First-principles data

Q: What does PBE+SOC give for CrN (space group P63/mmc)?
A: The D(E) averaged from about 0.2 eV below to about 0.2 eV above EF is 0.652 states/eV per atom.

Task: estimate the r²SCAN+rVV10 result for trigonal Mo₂Nb (space group P3̄m1) (under +4.5% shear between [11̄00] and [0001]).
Answer: D(E) averaged from about 0.2 eV below to about 0.2 eV above EF 0.515 states/eV per atom, ΔE vs. the undeformed cell 12.45 meV atom⁻¹ and shear stress 5.565 GPa

When FeNi (alloy, Fm-3m) is measured, the ordered moment is 2.6 μB (for Fe, neutron diffuse scattering).
Task: estimate the PBEsol result for rhombohedral FeNi (space group R3̄m).
Answer: D(E) averaged from about 0.2 eV below to about 0.2 eV above EF 0.896 states/eV per atom, average band velocity magnitude at EF 3.517 10⁵ m/s, spin polarisation near the Fermi level -46.13 % and highest spin magnetic moment among all atomic sites 2.447 μB

Task: estimate the PBEsol result for trigonal CdCrSTe (space group P3m1) (uniaxial strain ∥ [11̄00]: -0.5%).
Answer: D(E) averaged from about 0.2 eV below to about 0.2 eV above EF 0.553 states/eV per atom, average band velocity magnitude at EF 3.489 10⁵ m/s, spin polarisation near the Fermi level 1.10 %, highest spin magnetic moment among all atomic sites 3.170 μB, ΔE vs. the undeformed cell 0.105 meV atom⁻¹ and longitudinal stress in uniaxial tension (+) or compression (−) -0.249 GPa

Task: estimate the PBEsol result for monoclinic VZrSiGe (space group Pm).
Answer: D(E) averaged from about 0.2 eV below to about 0.2 eV above EF 0.695 states/eV per atom

Task: estimate the PBE result for hexagonal Ge₃C (space group P6₃mc) (+0.75% (0001) biaxial strain).
Answer: D(E) averaged from about 0.2 eV below to about 0.2 eV above EF 0.162 states/eV per atom, ΔE vs. the undeformed cell 0.852 meV atom⁻¹ and average in-plane stress (tensile positive) 1.273 GPa

Q: What does LDA give for hexagonal AlGaW₄C₂ (space group P6̄m2) (uniaxial strain ∥ [0001]: +1%)?
A: The D(E) averaged from about 0.2 eV below to about 0.2 eV above EF is 0.580 states/eV per atom.

Task: estimate the PBEsol result for monoclinic Mo₃NbTa (space group Cm) (uniaxial strain ∥ [010]: +1%).
Answer: D(E) averaged from about 0.2 eV below to about 0.2 eV above EF 0.540 states/eV per atom, ΔE vs. the undeformed cell 1.552 meV atom⁻¹ and longitudinal stress in uniaxial tension (+) or compression (−) 3.325 GPa

Task: estimate the PBE+D3 result for rhombohedral In₂PSb (space group R3m).
Answer: D(E) averaged from about 0.2 eV below to about 0.2 eV above EF 0.047 states/eV per atom

Task: estimate the RPBE result for tetragonal AlCoLa₂O₆ (space group P4/mmm).
Answer: D(E) averaged from about 0.2 eV below to about 0.2 eV above EF 0.342 states/eV per atom, spin polarisation near the Fermi level -73.15 % and highest spin magnetic moment among all atomic sites 0.750 μB

Q: What does PBE give for monoclinic WNbAsP₃ (space group Cm) (+2.4% (001) biaxial strain)?
A: The D(E) averaged from about 0.2 eV below to about 0.2 eV above EF is 0.453 states/eV per atom.

Q: What does WC give for rhombohedral WLiO₂ (space group R3̄m)?
A: The D(E) averaged from about 0.2 eV below to about 0.2 eV above EF is 0.209 states/eV per atom and the average band velocity magnitude at EF is 7.286 10⁵ m/s.